| Crystal | Symmetry | Theory | Remark | Result | lab value |
|---|---|---|---|---|---|
| calcium magnesium silicide (CaMgSi) | Pnma | DFT-HSE06 | - | calculated band gap 0.30 eV | band gap = 0.26 eV (photoemission) |
| MnTaO3F | C2/m | r2SCAN+U | - | maximum atomic magnetic moment μ_max 4.20 Bohr magnetons; magnetization 0.40 T; energy of the lowest non-ferromagnetic order relative to the ferromagnetic state -12 meV per magnetic atom | - |
| Ag2SnBr2F4 | I4/mmm | r2SCAN+rVV10 | - | volume per atom 20.3 Å³/atom | - |
| NaCuMnO4 | C2/m | r2SCAN+U | - | volume per atom 11.3 Å³/atom | - |
| BeMnF4 | Cmcm | DFT-r2SCAN | - | maximum atomic magnetic moment μ_max 4.18 Bohr magnetons; magnetization 0.00 T; energy of the lowest non-ferromagnetic order relative to the ferromagnetic state -1.2 meV per magnetic atom | - |
| Rh8IrAg3Zn12 | I4/mmm | DFT-r2SCAN | - | ρ 10.73 g/cm^3; energy relative to the most stable decomposition products 3 meV/atom; E_coh per atom 3.58 eV per atom; DOS(E_F) 0.20 per eV per atom | - |
| Al(SO4)F | Pna21 | DFT-HSE06 | without LO-TO splitting | top zone-centre optical mode 1357 1/cm | - |
| La4PI5 | C2/m | r2SCAN+rVV10 | - | volume per atom 37.0 Å³/atom | - |
| NaWN2 | P63/mmc | DFT-r2SCAN | - | ρ 8.87 g/cm^3; energy relative to the most stable decomposition products 51 meV/atom; E_coh per atom 5.19 eV per atom; DOS(E_F) 0.35 per eV per atom | - |
| Na3Pd2Sb | Amm2 | DFT-r2SCAN | - | volume per atom 21.7 Å³/atom | - |
| Na3InO3 | C2/m | DFT-PBE | - | ρ 3.42 g/cm^3; energy relative to the most stable decomposition products 110 meV/atom; E_coh per atom 3.48 eV per atom | - |
| Ba2Ca3AuBi3 | P63/mcm | DFT-PBE | - | enthalpy of formation -0.89 eV per atom | - |